{"formula": "HfTaNbAu", "sg": "F-43m", "xc": "GGA-PBEsol", "elastic constant C44 [GPa]": 86.28, "Drude plasma energy (mean over directions) [eV]": 4.416, "resistivity times mean free path, ρλ (mean over directions) [10⁻¹⁶ Ω m²]": 10.18, "Poisson's ratio (Hill average)": 0.346, "longitudinal speed of sound in a polycrystal [km/s]": 4.197, "transverse speed of sound in a polycrystal [km/s]": 2.034}
{"formula": "K4InI3Br2", "sg": "#12", "case": "uniaxial [010] strain of +3%", "xc": "HLE16", "mean electronic relative permittivity": 2.556, "long-wavelength refractive index (mean over directions)": 1.599}
{"formula": "TaPd2Ni", "sg": "#123", "case": "-3.6% (001) biaxial strain", "xc": "HSE03", "volume [Å³/atom]": 14}
{"formula": "TiSn3S3Se5", "sg": "#156", "case": "uniaxial [1-100] strain of +0.8%", "xc": "PET-MAD-S 1.6+D3(BJ) (machine-learned potential)", "volume [Å³/atom]": 24}
{"formula": "GeSiS2Se2", "sg": "#5", "xc": "GGA-PBEsol", "hole mass (harmonic mean over directions) [m_e]": 1.061, "shear modulus (Hill average) [GPa]": 14.84, "Young's modulus (Hill average) [GPa]": 36.39, "Poisson's ratio (Hill average)": 0.226, "longitudinal speed of sound in a polycrystal [km/s]": 3.383}
{"formula": "TiCrNiAl", "sg": "F-43m", "case": "-1.2% uniaxial strain along [001]", "xc": "HSE", "largest spin moment on one atom [μB]": 3.759, "energy relative to the unstrained cell [meV/atom]": 0.655, "uniaxial stress, positive in tension [GPa]": -1.265}
{"formula": "BaRh2GaP", "sg": "#42", "xc": "r2SCAN+D3(BJ)-ATM+SOC", "volume [Å³/atom]": 20}
{"formula": "PdNiSi2", "sg": "Pmn21", "xc": "WC", "calculated band gap [eV]": 0.0}
{"formula": "HfGeP", "sg": "P4/nmm", "xc": "PET-MAD-S 1.6 (machine-learned potential)", "elastic constant C44 [GPa]": 43.34, "Poisson's ratio (Hill average)": 0.254, "longitudinal speed of sound in a polycrystal [km/s]": 4.817, "transverse speed of sound in a polycrystal [km/s]": 2.767, "elastic Debye temperature [K]": 351.8}
{"formula": "AgGeTaO5", "sg": "#15", "xc": "r²SCAN", "lattice constant a [Å]": 6.910, "lattice constant b [Å]": 9.010, "lattice constant c [Å]": 7.466, "density [g/cm³]": 6.969, "mean distance to the nearest neighbour [Å]": 1.881, "β of the conventional cell [°]": 115.1}
{"formula": "NbAuAl", "sg": "#187", "xc": "HISS", "remark": "doubtful: it includes the strain energy of another functional's geometry", "energy relative to the P63/mmc structure [meV/atom]": 38.80}
{"formula": "zincblende magnesium telluride", "xc": "LDA", "volume [Å³/atom]": 32, "expt.": "MgTe (P63mc): volume 33.00 Å³/atom (diffraction)"}
{"formula": "Zr2RuAl3", "sg": "R-3m", "xc": "GGA-PBEsol", "calculated band gap [eV]": 0.0}
{"formula": "Cd2MgTe3", "sg": "Imm2", "xc": "r²SCAN", "lowest optical phonon at the zone centre (negative if imaginary) [cm⁻¹]": 37.45, "mean lattice thermal conductivity at 300 K [W/(m K)]": 5.164, "mean lattice thermal conductivity at 300 K with a single isotope of each element [W/(m K)]": 5.259}
{"formula": "NaLa2TaS4O2", "sg": "#1", "xc": "r²SCAN", "remark": "doubtful", "mean electron mass [m_e]": 1.02}
{"formula": "NiPd3Co4", "sg": "C222", "xc": "GGA-PBEsol", "volume [Å³/atom]": 12}
{"formula": "LaSc2InN4", "sg": "#139", "xc": "GGA-PBEsol", "energy of formation [eV/atom]": -1.1}
{"formula": "Nb6RhAu", "sg": "#200", "xc": "r²SCAN", "density of states within about 0.2 eV of the Fermi level [states/eV per atom]": 0.940}
{"formula": "MgZnGeS4", "sg": "#82", "xc": "WC", "volume [Å³/atom]": 21}
{"formula": "ordered Sn0.3Si0.7", "sg": "#119", "case": "at 1.5 GPa", "xc": "r²SCAN", "remark": "without LO-TO splitting", "top optical phonon [cm-1]": 476}
{"formula": "Mn5Si", "sg": "#155", "xc": "r²SCAN", "calculated band gap [eV]": 0.0}
{"formula": "Ti3NbCu2", "sg": "#123", "xc": "PET-OMat-S (machine-learned potential)", "shear modulus (Hill average) [GPa]": 22.84, "Young's modulus (Hill average) [GPa]": 64.49, "elastic constant C11 [GPa]": 137.9, "elastic constant C12 [GPa]": 133.4, "elastic constant C13 [GPa]": 102.7, "elastic constant C33 [GPa]": 147.2}
{"formula": "LaAuGe", "sg": "P-6m2", "xc": "PET-OMat-S (machine-learned potential)", "lowest optical phonon at the zone centre (negative if imaginary) [cm⁻¹]": -30.59}
{"formula": "Zr4In2BC", "sg": "#164", "xc": "MACE-MPA-0 (machine-learned potential)", "shear modulus (Hill average) [GPa]": 55.94, "Young's modulus (Hill average) [GPa]": 143.3, "elastic constant C11 [GPa]": 178.7, "elastic constant C12 [GPa]": 77.01, "elastic constant C13 [GPa]": 70.10, "elastic constant C33 [GPa]": 190.9}
{"formula": "Sr3GeO4", "sg": "#38", "xc": "GGA-PBEsol", "hole mass (harmonic mean over directions) [m_e]": 0.550}
{"formula": "BiSI", "sg": "C2/m", "xc": "rVV10", "energy of formation [eV/atom]": -0.7, "expt.": "BiSI (Pnma): formation enthalpy -120 kJ/mol (at 298 K, by electromotive force measurements)"}
{"formula": "TaNb3Pt", "sg": "#65", "xc": "r²SCAN", "mean distance from Nb to its 14 nearest neighbours [Å]": 3.027}
{"formula": "Pb3CdSnS5", "sg": "#160", "xc": "PET-OMat-S (machine-learned potential)", "energy of formation [eV/atom]": -0.5}
{"formula": "V5MoSi2", "sg": "#115", "xc": "PBEsol+DMFT", "largest lasting moment of a d shell in the paramagnet [μB]": 0.247, "largest instantaneous moment of a d shell [μB]": 1.865, "mass enhancement of the quasiparticles": 1.260}
{"formula": "BaHfAs2O8", "sg": "#12", "xc": "PBEsol+U", "calculated smallest direct gap [eV]": 4.317}
{"formula": "K3In2GaO6", "sg": "#12", "xc": "GGA-PBEsol", "elastic Debye temperature [K]": 446.8}
{"formula": "Hf2ZrIn", "sg": "P4/mmm", "xc": "AM05", "energy of formation [eV/atom]": -0.1}